compound  space group  case  functional  result  measured
LaTiAl2O6  P-3m1  -  SevenNet-0 (machine-learned potential)  C44 110.1 GPa; isotropic Poisson ratio (VRH) 0.330; isotropic aggregate VP 7.037 km s⁻¹; transverse elastic wave velocity in the polycrystal 3.548 km s⁻¹; Debye temperature ΘD from the average sound velocity 523.9 K  -
In2TaNb3Ge4Sb2  I4mm  -  SevenNet-l3i5 (machine-learned potential)  C44 33.82 GPa; isotropic Poisson ratio (VRH) 0.357; isotropic aggregate VP 4.503 km s⁻¹; transverse elastic wave velocity in the polycrystal 2.125 km s⁻¹; Debye temperature ΘD from the average sound velocity 265.1 K  -
Cd3SSeTe  P3m1, trigonal  -  PET-OMat-S+D3(BJ) (machine-learned potential)  C44 11.91 GPa; isotropic Poisson ratio (VRH) 0.370; isotropic aggregate VP 3.480 km s⁻¹; transverse elastic wave velocity in the polycrystal 1.581 km s⁻¹; Debye temperature ΘD from the average sound velocity 172.0 K  -
AgAsCa  P63/mmc, hexagonal  cell parameters taken from SrAgAs  MACE-MPA-0 (machine-learned potential)  C44 13.36 GPa; isotropic Poisson ratio (VRH) 0.279; isotropic aggregate VP 3.304 km s⁻¹; transverse elastic wave velocity in the polycrystal 1.830 km s⁻¹; Debye temperature ΘD from the average sound velocity 206.2 K  unstrained AgAsCa (P-62m): Debye temperature 278 K (single crystal, calorimetric, low-temperature Cp/T fit with T^3 and T^5 terms)
PdAl2  Fm-3m  -  DFT (PBE)  C44 37.60 GPa; isotropic Poisson ratio (VRH) 0.363; isotropic aggregate VP 5.518 km s⁻¹; transverse elastic wave velocity in the polycrystal 2.561 km s⁻¹; Debye temperature ΘD from the average sound velocity 330.5 K  -
Al2C3Hf8N3  P3m1, trigonal  -  PET-OMat-S (machine-learned potential)  C44 119.6 GPa  -
AlInSe3  R32, rhombohedral  -  DFT-LDA  C44 22.70 GPa; isotropic Poisson ratio (VRH) 0.335; isotropic aggregate VP 4.473 km s⁻¹; transverse elastic wave velocity in the polycrystal 2.231 km s⁻¹; Debye temperature ΘD from the average sound velocity 264.1 K  -
Pt  -  -  DFT (PBE)  C44 64.29 GPa; isotropic Poisson ratio (VRH) 0.398; isotropic aggregate VP 3.965 km s⁻¹; transverse elastic wave velocity in the polycrystal 1.632 km s⁻¹; Debye temperature ΘD from the average sound velocity 220.2 K  C44 76.5 GPa (fcc), Poisson's ratio 0.39 (298 K), longitudinal speed of sound 3.96 km/s (polycrystal, 293 K), transverse speed of sound 1730 m/s (293 K), Debye temperature 230 K (approximate value)
C5Si4Ta  R3m, rhombohedral  -  PET-OMAD-S (machine-learned potential)  C44 48.84 GPa  -
GeO8SiZn4  P3m1, trigonal  -  rigid-ion Morse (force field)  C44 58.08 GPa; isotropic Poisson ratio (VRH) 0.356; isotropic aggregate VP 5.503 km s⁻¹; transverse elastic wave velocity in the polycrystal 2.600 km s⁻¹; Debye temperature ΘD from the average sound velocity 395.0 K  -
awaruite (FeNi3)  -  -  optB86b-vdW  C44 134.9 GPa; maximum spin magnetic moment on a single atom 2.833 μ_B  C44 124 GPa (298 K), ordered moment 3 μB (for Fe, ordered alloy, approximate value, neutron scattering)
Co2PtSi6  I4/mmm, tetragonal  -  SevenNet-0 (machine-learned potential)  C44 9.68 GPa  -
HgS4Zn3  P3m1, trigonal  -  Stillinger-Weber (force field)  C44 21.17 GPa  -
HgSeTeZn  P3m1, trigonal  -  Stillinger-Weber (force field)  C44 20.18 GPa; isotropic Poisson ratio (VRH) 0.328; isotropic aggregate VP 3.414 km s⁻¹; transverse elastic wave velocity in the polycrystal 1.726 km s⁻¹; Debye temperature ΘD from the average sound velocity 189.3 K  -
SiGe  R-3m  on the lattice of SiSn  PET-MAD-S 1.6 (machine-learned potential)  C44 35.60 GPa  -
GaInPSb  P3m1, trigonal  -  PET-OMAD-S (machine-learned potential)  C44 22.40 GPa  -
simple cubic Ge  -  -  WC  C44 9.32 GPa  -
FeO3Sb  R3m, rhombohedral  -  PET-OMat-S (machine-learned potential)  C44 11.94 GPa; isotropic Poisson ratio (VRH) 0.366; isotropic aggregate VP 4.399 km s⁻¹; transverse elastic wave velocity in the polycrystal 2.021 km s⁻¹; Debye temperature ΘD from the average sound velocity 282.8 K  -
Hg4SeTe3  P3m1, trigonal  -  PET-OMAD-S (machine-learned potential)  C44 10.01 GPa; isotropic Poisson ratio (VRH) 0.369; isotropic aggregate VP 2.711 km s⁻¹; transverse elastic wave velocity in the polycrystal 1.236 km s⁻¹; Debye temperature ΘD from the average sound velocity 129.1 K  -
C4Cs4CuRh  P-3m1, trigonal  -  PET-OMat-S (machine-learned potential)  C44 3.86 GPa  -
GdTlZn  P63/mmc, hexagonal  -  MACE-MPA-0 (machine-learned potential)  C44 41.12 GPa; isotropic Poisson ratio (VRH) 0.220; isotropic aggregate VP 3.273 km s⁻¹; transverse elastic wave velocity in the polycrystal 1.961 km s⁻¹; Debye temperature ΘD from the average sound velocity 225.6 K  -
LaYbAl2O6  P-3m1  -  MACE-MPA-0 (machine-learned potential)  C44 63.99 GPa  -
CoMo2NiSi2  R-3m, rhombohedral  -  PET-OMat-S (machine-learned potential)  C44 65.20 GPa  -
Ce2CuS4  I4/mmm, tetragonal  -  SevenNet-0 (machine-learned potential)  C44 1.91 GPa; isotropic Poisson ratio (VRH) 0.427  -
Cd3Ga2O6  R3m, rhombohedral  -  MACE-MPA-0 (machine-learned potential)  C44 17.91 GPa  -
CoMgO6Ti2  R3, rhombohedral  -  PET-OMat-S (machine-learned potential)  C44 63.16 GPa; isotropic Poisson ratio (VRH) 0.306; isotropic aggregate VP 7.769 km s⁻¹; transverse elastic wave velocity in the polycrystal 4.104 km s⁻¹; Debye temperature ΘD from the average sound velocity 622.5 K  -
BaBi2Pd2  P4/mmm, tetragonal  -  PET-OMat-S (machine-learned potential)  C44 17.42 GPa; isotropic Poisson ratio (VRH) 0.353; isotropic aggregate VP 2.751 km s⁻¹; transverse elastic wave velocity in the polycrystal 1.309 km s⁻¹; Debye temperature ΘD from the average sound velocity 144.4 K  -
Ca2AlTaO6  P4/mmm  -  MACE-MPA-0 (machine-learned potential)  C44 78.63 GPa; isotropic Poisson ratio (VRH) 0.272; isotropic aggregate VP 7.606 km s⁻¹; transverse elastic wave velocity in the polycrystal 4.258 km s⁻¹; Debye temperature ΘD from the average sound velocity 617.9 K  -
Be5Zn  P6/mmm, hexagonal  -  PET-OMAD-S (machine-learned potential)  C44 83.65 GPa; isotropic Poisson ratio (VRH) 0.173; isotropic aggregate VP 8.186 km s⁻¹; transverse elastic wave velocity in the polycrystal 5.147 km s⁻¹; Debye temperature ΘD from the average sound velocity 805.0 K  -
CsCl-type HfRu  -  -  optB88-vdW  C44 76.93 GPa; isotropic Poisson ratio (VRH) 0.292; isotropic aggregate VP 4.912 km s⁻¹; transverse elastic wave velocity in the polycrystal 2.663 km s⁻¹; Debye temperature ΘD from the average sound velocity 343.7 K  -
AlRu3  Fm-3m, cubic  cell parameters taken from Cu3Al  DFT-LDA  C44 165.6 GPa; isotropic Poisson ratio (VRH) 0.435  -
Au5Pd3  P4mm, tetragonal  -  EAM (force field)  C44 52.30 GPa  -